a (110)-oriented thortveitite-type In2Ge2O7 surface (15.9 Å thick) was studied in LDA, where its calculated minimum vertical band gap equals 1.384 eV. As measured, bulk In2Ge2O7 (C2/m) has a band gap of 4.43 eV.

a (110)-oriented LaSO surface (space group Cmce, orthorhombic) (5.4 Å thick) was studied in HSE06@PBE, where its calculated minimum vertical band gap equals 3.253 eV.

A (110)-oriented surface of sodium mercury oxide Na2HgO2 (space group I4/mmm, tetragonal) (9.8 Å thick) was studied in vdW-DF-cx, where its calculated minimum vertical band gap equals 1.912 eV.

a (11-20)-oriented Zn2SSe surface (space group P3m1, trigonal) (7.9 Å thick) was studied in HSE06+D3(BJ)-ATM, where its calculated minimum vertical band gap equals 3.304 eV.

The (11-20) surface of GaAlAsSb (space group R3m) (4.2 Å film) was studied in LDA, where its calculated minimum vertical band gap equals 1.579 eV.

a (11-20)-oriented LiNbO3-type ZnSnO3 surface (10.7 Å thick) was studied in PBE, where its calculated minimum vertical band gap equals 0.855 eV. When bulk ZnSnO3 (R3c) is measured, the band gap is 3.4 eV.

orthorhombic SnSe (space group Pnma, orthorhombic) was studied in r2SCAN, where its calculated minimum vertical band gap equals 0.919 eV. Experiment gives it a smallest direct gap of 1.2 eV (orthorhombic, 300 K).

Within PBEsol, a (010)-oriented surface of demicheleite-(I) (BiSI) (6.2 Å thick) is found to have a calculated minimum vertical band gap of 1.476 eV. When bulk BiSI (Pnma) is measured, the smallest direct gap is 1.63 eV (room-temperature photoluminescence peak).

a (010)-oriented GeSi2N4 surface (space group P21/m, monoclinic) (5.9 Å thick) was studied in PBE0@PBE, where its calculated minimum vertical band gap equals 3.627 eV.

a (11-20)-oriented PbSnSSe surface (space group R3m, rhombohedral) (6.3 Å thick) was studied in PBEsol, where its calculated minimum vertical band gap equals 0.667 eV.

A (001)-oriented surface of cadmium tin oxide CdSnO3 (space group C2/m, monoclinic) (14.1 Å thick) was studied in HSE06@PBE, where its calculated minimum vertical band gap equals 2.316 eV. As measured, bulk CdSnO3 (Pnma) has a band gap of 3.0 eV (powder).

a (11-20)-oriented MgZnSSe surface (space group R3m, rhombohedral) (8.1 Å thick) was studied in PBE, where its calculated minimum vertical band gap equals 2.475 eV.

The (11-20) surface of GaAlAs2 (space group P3m1) (4.0 Å film) was studied in HSE06, where its calculated minimum vertical band gap equals 2.636 eV.

Within PBEsol, the (11-20) surface of Cd4ZnTe5 (space group R3m) (4.5 Å film) is found to have a calculated minimum vertical band gap of 2.041 eV. As measured, Cd0.8Zn0.2Te (alloy, F-43m) has an optical gap of 1.57 eV (300 K, transmission cut-on energy, optical transmission).

Within PBE, a (110)-oriented zinc-blende SiSn surface (H-capped slab of thickness 10.7 Å) is found to have a calculated minimum vertical band gap of 1.130 eV.

Within PBE0@PBE, W2S3Te (space group Pmn21, orthorhombic) is found to have a calculated minimum vertical band gap of 2.302 eV.

Within PBE0@PBE, a (11-20)-oriented film of Al4PAs2Sb (thickness t ≈ 8 Å (ordered-cell indices)) is found to have a calculated minimum vertical band gap of 2.551 eV.

A (11-20)-oriented surface of cesium rubidium tin fluoride CsRbSnF6 (space group P3m1, trigonal) (6.2 Å thick) was studied in HSE06, where its calculated minimum vertical band gap equals 7.562 eV.

Within LDA, a (100)-oriented alpha-cristobalite SiO2 surface (10.1 Å thick) is found to have a calculated minimum vertical band gap of 2.571 eV. Experiment gives bulk SiO2 (P42/mnm) an optical gap of 8.75 eV (single crystal, 290 K, optical absorption threshold).

Within PBEsol, a (11-20)-oriented Hg3STe2 surface (space group P3m1, trigonal) (6.7 Å thick) is found to have a calculated minimum vertical band gap of 0.728 eV.

Within HSE06@PBE, a (100)-oriented orthorhombic ZnSiN2 surface (13.2 Å thick) is found to have a calculated minimum vertical band gap of 3.397 eV.

Within PBEsol, a (110)-oriented film of CdGeAs2 (thickness t ≈ 8 Å (ordered-cell indices)) is found to have a calculated minimum vertical band gap of 0.802 eV.

Within LDA, a sheet of InGa5Te6 (space group Cm) (2 layers) is found to have a calculated minimum vertical band gap of 1.190 eV.

Within PBEsol, a (010)-oriented In3PSb2 surface (space group Imm2, orthorhombic) (13.4 Å thick) is found to have a calculated minimum vertical band gap of 0.330 eV.